DFT results

PBEsol gives ScYLu2O6 [R32] (at 3 GPa) a volume of 13 A^3/atom.
PET-OMAD-S (machine-learned potential) gives monoclinic Ni3Al4 [C2/m, #12] (under uniaxial strain of +1% in the [001] direction) a volume of 14 A^3/atom.
MACE-MPA-0 (machine-learned potential) predicts that YAl2BO6 [R32] has a volume of 10 A^3/atom.
LDA gives Cu2O [Pn-3m] (+2.4% biaxial strain in the (110) plane) a volume of 12 A^3/atom. Experiment gives unstrained Cu2O (Pn-3m) a volume of 12.96 Å³/atom (diffraction).
BLYP predicts that LiIrIn2 [Fm-3m] has a volume of 18 A^3/atom. Experimentally, it has a volume of 16.88 Å³/atom (diffraction).
SevenNet-l3i5 (machine-learned potential) gives tetragonal BaAl2TiO6 [I-42m, #121] a volume of 11 A^3/atom.
PET-MAD-S 1.6 (machine-learned potential) predicts that rhombohedral ZnSiN2 (zinc silicon nitride) [R3m, #160] ((0001) biaxial strain, ε = -0.8%) has a volume of 10 A^3/atom.
rev-vdW-DF2 predicts that trigonal PbGe2C [P3m1, #156] (4 GPa) has a volume of 18 A^3/atom.
LDA predicts that tetragonal Mn2Ni [P4/nmm, #129] (remark: doubtful) has a volume of 10 A^3/atom.
PBEsol gives GeBiInTe4 [I-4m2] (at 6 GPa) a volume of 29 A^3/atom.
MACE-MPA-0 (machine-learned potential) gives Fe8PtNi3 [P-3m1] (-1.5% uniaxial strain along [0001]) a volume of 12 A^3/atom.
PBE gives orthorhombic Co3NiSi8 [Pmmm, #47] (under uniaxial strain of +1% in the [001] direction) a volume of 13 A^3/atom.
PBE gives tetragonal RuNiAl2 [P4/mmm, #123] ((001) biaxial strain, ε = -1.6%) a volume of 13 A^3/atom.
r²SCAN predicts that rhombohedral V3MoO6 [R3, #146] ((0001) biaxial strain, ε = +0.8%) (remark: doubtful) has a volume of 10 A^3/atom.
MACE-MPA-0+D3(BJ) (machine-learned potential) predicts that beta-cristobalite silicon(IV) oxide [I-42d, #122] has a volume of 15 A^3/atom. As measured, SiO2 (P3121) has a volume of 12.56 Å³/atom (diffraction).
MACE-MPA-0 (machine-learned potential) gives tetragonal ordered GaP0.4As0.6 [I-4m2, #119] ((001) biaxial strain, ε = -1.6%) a volume of 22 A^3/atom.
PET-MAD-S 1.6 (machine-learned potential) gives Pb2SSe [R-3m] (+1.5% biaxial strain in the (0001) plane) a volume of 28 A^3/atom.
PBE gives monoclinic V2NiP3 [C2/m, #12] a volume of 13 A^3/atom.
PET-OMat-S (machine-learned potential) predicts that ZrTiO4 [I-4m2] (+2% biaxial strain in the (001) plane) has a volume of 13 A^3/atom.
EAM (force field) predicts that trigonal Au3Ag2Cu2Al2 [P3m1, #156] has a volume of 16 A^3/atom.
PBE predicts that zinc blende gallium mononitride ((001) biaxial strain, ε = +1.5%) has a volume of 12 A^3/atom. When unstrained GaN (P63mc) is measured, the volume is 11.52 Å³/atom (diffraction).
PBEsol gives cubic MgCuAl4O8 [F-43m, #216] (under uniaxial strain of +2% in the [001] direction) a volume of 10 A^3/atom.
PBE+D3(BJ) gives W3MoS8 [Imm2] (-1% biaxial strain in the (010) plane) a volume of 17 A^3/atom.
PBEsol gives trigonal WSiC2 [P3m1, #156] ((0001) biaxial strain, ε = +0.75%) a volume of 12 A^3/atom.
PBEsol predicts that orthorhombic Hf2ZrNbO8 [Pmm2, #25] has a volume of 11 A^3/atom.
PBEsol predicts that rhombohedral ZrWN2 [R-3m, #166] has a volume of 11 A^3/atom.
rigid-ion Morse (force field) gives BaCaZr2O6 [P4/mmm] (at 2 GPa) a volume of 14 A^3/atom.
PW91 predicts that tetragonal Li2CoMnO4 [I-4m2, #119] has a volume of 9 A^3/atom.
LDA gives orthorhombic Ga3P2As [Imm2, #44] a volume of 20 A^3/atom.
LAK predicts that Ti3Nb2N5 [R-3m] has a volume of 10 A^3/atom.
PBEsol gives orthorhombic dibarium silicate [Pnma, #62] ((010) biaxial strain, ε = -0.75%) a volume of 15 A^3/atom. Experiment gives unstrained Ba2SiO4 (Pnma) a volume of 15.84 Å³/atom (diffraction).
SevenNet-0 (machine-learned potential) predicts that orthorhombic HfGeSi2O8 [Immm, #71] has a volume of 10 A^3/atom.